When SrZn2N2 in P-3m1 is calculated with PBE, the mass per unit volume is 5.940 g/cm^3, the mean distance to the closest neighbouring atom is 2.251 angstrom, the length of lattice vector a is 3.563 angstrom, the lattice parameter c is 6.266 angstrom and the mean separation ⟨d⟩ between zinc and its 4 closest neighbors is 2.164 angstrom. When SnHfGeSiO8 in I-4, No. 82 (m/n superlattice, m = 1, n = 1) is calculated with MACE-MPA-0 (machine-learned potential), the Hill shear modulus is 61.42 GPa, the Hill Young's modulus E_H is 166.9 GPa, the single-crystal elastic constant C11 is 357.7 GPa, the single-crystal elastic constant C12 is 210.8 GPa, the single-crystal elastic constant C13 is 121.9 GPa and the single-crystal elastic constant C33 is 233.7 GPa. We ran PBE on GeC3 in P-4m2, No. 115 and found that its length of lattice vector a is 2.861 angstrom, its lattice parameter c is 4.254 angstrom, its mass per unit volume is 5.180 g/cm^3, its mean distance to the closest neighbouring atom is 1.729 angstrom and its mean separation ⟨d⟩ between germanium and its 4 closest neighbors is 1.914 angstrom. When Zn2Hg2Se2TeS in P3m1, No. 156 (m/n superlattice, m = 1, n = 1) is calculated with Stillinger-Weber (force field), the cell volume per atom is 25.8 Å3/atom. When a 2D slab of WSeTe is calculated with optB86b-vdW, the computed bandgap energy is 1.44 eV. We ran TPSS on ThCr2Si2-type Co2SrP2 and found that its average DOS within approximately ±0.4 eV of the Fermi level is 0.642 states/eV per atom, its degree of spin polarisation around E_F is 23.74 % and its maximum spin magnetic moment on a single atom is 0.410 Bohr magnetons. We ran PET-MAD-S 1.6 (machine-learned potential) on ScYN2 in R-3m, No. 166 and found that its heat of formation is -2.06 eV atom⁻¹. We ran r²SCAN+rVV10 on WMnSi2 in Amm2, No. 38 (remark: doubtful: it includes the strain energy of another functional's geometry) and found that its heat of formation is 0.04 eV atom⁻¹. We ran MACE-MPA-0 (machine-learned potential) on face-centered cubic elemental ruthenium and found that its cell volume per atom is 14.0 Å3/atom. In the lab, Ru (P63/mmc) shows a volume of 13.55 Å³/atom (diffraction). When Ti4P2IBr in P-6m2, No. 187 (m/n superlattice, m = 1, n = 1) is calculated with PBE, the cell volume per atom is 18.0 Å3/atom. When MgGeAsP in P-4, No. 81 (m/n superlattice, m = 2, n = 2) is calculated with MACE-MPA-0 (machine-learned potential), the Hill shear modulus is 21.26 GPa, the Hill Young's modulus E_H is 57.30 GPa, the Poisson's ratio ν_H in the Hill approximation is 0.347, the polycrystalline longitudinal elastic wave velocity v_l is 5.080 km s⁻¹, the S-wave velocity of the polycrystalline material is 2.457 km s⁻¹ and the Θ_D (elastic) is 285.4 K. We ran PET-OMat-S (machine-learned potential) on SnPdNiAg in P3m1, No. 156 and found that its heat of formation is 0.01 eV atom⁻¹. We ran r²SCAN+D3(BJ) on NbTaS2Te2 in P3m1, No. 156 and found that its cell volume per atom is 23.3 Å3/atom. When a 2D slab of MoSTe (two monolayers in the same orientation, sulfur above tellurium) is calculated with PBEsol (remark: doubtful: the gap is so narrow that the bands may be crossed or inverted), the computed E_g^dir is 0.415 eV. We ran PBE on HfTiTa2N4 in Pmm2 (1 + 1 superlattice) and found that its heat of formation is -1.38 eV atom⁻¹. We ran PBE+D3(BJ) on a 2D slab of GeScSbSe4 (remark: doubtful: the gap is so narrow that the bands may be crossed or inverted) and found that its computed E_g^dir is 0.124 eV. When orthorhombic palladium monogermanide is calculated with PBE, the cell volume per atom is 16.5 Å3/atom. Experimentally, it has a volume of 15.75 Å³/atom (diffraction). When ordered AlAs0.5P0.5 in P-4m2, No. 115 (m/n superlattice, m = 3, n = 3) is calculated with PBE, the cell volume per atom is 22.2 Å3/atom. We ran r²SCAN+rVV10 on a sheet of Cr2Se2Te (two layers, turned 180°, Te over Cr) and found that its net magnetization is 1.21 μ_B/atom. When ordered Rb0.5K0.5Cl in P4/mmm, No. 123 (m/n superlattice, m = 2, n = 2) is calculated with RPBE, the cell volume per atom is 32.8 Å3/atom. We ran revPBE on tungsten sulfide selenide in P-6m2, No. 187 (m/n superlattice, m = 4, n = 4) and found that its hole effective mass (harmonic mean over directions) is 0.786 m_e. When WO3 in R-3c is calculated with PBEsol (remark: doubtful), the hole effective mass (harmonic mean over directions) is 2.348 m_e. We ran MACE-MPA-0 (machine-learned potential) on TaYSiGe in Pc, No. 7 (m/n superlattice, m = 2, n = 2) and found that its Hill shear modulus is 71.26 GPa, its Hill Young's modulus E_H is 181.8 GPa, its Poisson's ratio ν_H in the Hill approximation is 0.276, its polycrystalline longitudinal elastic wave velocity v_l is 5.273 km s⁻¹, its S-wave velocity of the polycrystalline material is 2.934 km s⁻¹ and its Θ_D (elastic) is 367.3 K. When MgHgSeTe in Pmm2, No. 25 is calculated with HSE06, the computed bandgap energy is 1.10 eV. We ran PBEsol+D3 on ordered Si0.5Ge0.5C3 in P-4m2, No. 115 (m/n superlattice, m = 1, n = 1) and found that its single-crystal elastic constant C33 is 663.5 GPa, its single-crystal elastic constant C44 is 285.4 GPa, its Poisson's ratio ν_H in the Hill approximation is 0.162, its empirically estimated Vickers hardness is 37.42 GPa, its polycrystalline longitudinal elastic wave velocity v_l is 11.85 km s⁻¹ and its S-wave velocity of the polycrystalline material is 7.531 km s⁻¹. We ran LDA on a 2D slab of NbSeTe (bilayer, parallel stacking, Se above a hollow site) (remark: doubtful) and found that its work function Φ is 5.33 eV. We ran PET-OMat-S (machine-learned potential) on InAlCa in P-4m2, No. 115 (m/n superlattice, m = 2, n = 2) and found that its Hill shear modulus is 26.42 GPa, its Hill Young's modulus E_H is 65.35 GPa, its Poisson's ratio ν_H in the Hill approximation is 0.237, its polycrystalline longitudinal elastic wave velocity v_l is 4.329 km s⁻¹, its S-wave velocity of the polycrystalline material is 2.543 km s⁻¹ and its Θ_D (elastic) is 288.4 K. We ran PET-OMAD-S (machine-learned potential) on NbPbS2 in P63/mmc and found that its cell volume per atom is 21.3 Å3/atom. When wurtzite gallium mononitride is calculated with GW (G₀W₀@PBE), the computed bandgap energy is 2.62 eV. As measured, GaN (P63mc) has a band gap of 3.5 eV (bulk). When NiPdCoFe in R3m, No. 160 is calculated with PBE, the heat of formation is 0.07 eV atom⁻¹. We ran LDA on a 2D slab of iron dibromide (parallel-stacked bilayer with Br directly above non-interfacial Br) and found that its work function Φ is 5.26 eV. When Sn5PbLaCa in Pmm2, No. 25 (m/n superlattice, m = 3, n = 3) is calculated with PBEsol, the average DOS within approximately ±0.4 eV of the Fermi level is 0.511 states/eV per atom.